Computed values

Compound & Symmetry & Case & Theory & Mean atomic volume [A^3/atom] & experimental value \\
\hline
orthorhombic Pb2AsNbO6 & Pmm2, no. 25 & - & DFT-PBE & 15.7 & - \\
CdO & Fm-3m & at 3 GPa & DFT-PBEsol & 12.6 & CdO (Fm-3m) at ambient pressure: volume 12.94 Å³/atom (diffraction) \\
cubic Ca2HgSb & Fm-3m, no. 225 & under biaxial strain of +3% in the (111) plane & DFT-PBEsol & 28.0 & - \\
ErZn5 & P6/mmm & - & MACE-MPA-0 (machine-learned potential) & 16.6 & volume 17.54 Å³/atom (diffraction) \\